Computed values

[r²SCAN] β-ruthenium tetraphosphide: unit-cell edge length a = 4.732 Å, b-axis lattice constant = 7.170 Å, length of lattice vector c = 7.548 Å, unit-cell parameter α = 111.10 °, interaxial angle β = 90.37 °, γ = 100.52 °; vs experimental value: a = 4.713 Å (diffraction, on the paper's own axes)
[revPBE+D3] CuSO4 in Pnma: static k value = 11.6; vs experimental value: static permittivity = 10.3 (298 K, at 60 MHz)
[optB88-vdW] Ba4O10Ru3 in Cmce, no. 64: calculated direct band gap = 0.15 eV
[r²SCAN] Al4B14Ba6O33 in P-1, no. 2: calculated direct band gap = 5.15 eV
[r²SCAN] Co4Nb2O9 in P-3c1, no. 165: spin moment at the Co site = 2.54 μB; vs experimental value: ordered moment = 3 μB (for Co, approximate, neutron diffraction)
[rVV10] cesium hydroxide in Cmc2_1, no. 36: atomic volume = 18.4 Å3/atom
[HSEsol] A15 SnV3 in Pm-3n, no. 223 (remark: in its own antiferromagnetic order): magnetic moment per atom = 0.00 μB/atom
[PBE+D3] ThSi2-type barium digermanide in I4_1/amd, no. 141: unit-cell edge length a = 4.742 Å, length of lattice vector c = 14.688 Å; vs experimental value: a = 4.755, c = 14.73 Å (alpha-ThSi2 type, high-pressure phase, X-ray diffraction)
[MS2] CsCl-type LuPd in Pm-3m: magnetic moment per atom = 0.00 μB/atom
[revPBE] KInS2 in C2/c: atomic volume = 30.9 Å3/atom; vs experimental value: volume = 27.91 Å³/atom (diffraction)
[r²SCAN0] orthorhombic calcium zirconate in Pnma, no. 62: formation energy = -3.65 eV per atom; vs experimental value: formation enthalpy = -1776 kJ/mol (powder, 298.15 K, hydrofluoric acid solution calorimetry)
[r²SCAN+D4] molybdenum borocarbide in Cmcm, no. 63: formation energy = -0.32 eV per atom
[r²SCAN+D3] rhombohedral tetracesium lead hexabromide: atomic volume = 42.5 Å3/atom; vs experimental value: volume = 42.74 Å³/atom (293 K, diffraction)
[optB86b-vdW] hexagonal rhenium diboride: bulk modulus = 342 GPa; vs experimental value: bulk modulus = 383 GPa (hexagonal ReB2 type, 295 K, resonant ultrasound spectroscopy)
[B3LYP] VCo3 in P63/mmc: atomic volume = 12.7 Å3/atom; vs experimental value: VCo3 (P6/mmm): volume = 11.21 Å³/atom (diffraction)
[r²SCAN+D3] chalcopyrite silver indium sulfide: formation energy = -0.56 eV per atom
[r²SCAN+D3] YBCO (Ba2YCu3O7): orientation-averaged shear modulus G = 68.2 GPa, aggregate Young's modulus = 175 GPa, ν (polycrystalline) = 0.280, elastic modulus C11 = 246 GPa, elastic modulus C12 = 130 GPa, elastic modulus C13 = 71.4 GPa; vs experimental value: shear modulus = 38.9 GPa (207 K, bulk YBCO with microcracks), Young's modulus = 157.9 GPa (powder, 0 K, ultrasonic pulse-echo), Poisson's ratio = 0.21 (ceramic, oxygen content 7-x)
[GGA-PBE] dicalcium magnesium disilicate in P-42_1m, no. 113: elastic modulus C33 = 143 GPa, elastic modulus C44 = 19.3 GPa, elastic modulus C66 = 58.7 GPa; vs experimental value: C33 = 151 GPa (295 K, piezoelectric resonance), C44 = 30 GPa (295 K, piezoelectric resonance), C66 = 54 GPa (295 K, piezoelectric resonance)
[HSEsol] KTaO3 in Pm-3m (remark: the highest of several): LO phonon frequency at Γ = 827 cm-1
[r²SCAN0] zircon-type LuPO4 in I41/amd: atomic volume = 11.3 Å3/atom; vs experimental value: volume = 11.40 Å³/atom (diffraction)
[HSEsol] Ba3P4S16Tb2 in Pbcn, no. 60: unit-cell edge length a = 19.001 Å, b-axis lattice constant = 10.236 Å, length of lattice vector c = 12.564 Å; vs experimental value: a = 19.113, b = 10.261, c = 12.616 Å (293 K, diffraction, on the paper's own axes)
[rev-vdW-DF2] Ti5Si3 in P63/mcm: elastic modulus C33 = 273 GPa, elastic modulus C44 = 92.8 GPa, elastic modulus C66 = 84.7 GPa; vs experimental value: C33 = 268 GPa (hexagonal Ti5Si3, 298 K), C44 = 93 GPa (hexagonal Ti5Si3, 298 K), C66 = 89.3 GPa (single crystal, rectangular parallelepiped resonance)
[revPBE+D3] KTP-type rubidium titanyl arsenate (remark: of the electrons alone, at long wavelengths): optical index n = 1.96, birefringence = 0.120; vs experimental value: refractive index = 1.8364 (single crystal, at 587.56 nm, least principal value, 293 K), size of the birefringence = 0.0782 (at 1064 nm)
[PBE0] β-gallium oxide in C2/m, no. 12: formation energy = -1.97 eV per atom; vs experimental value: formation enthalpy = -259.9 kcal/mol, or -2.254 eV/atom (298 K)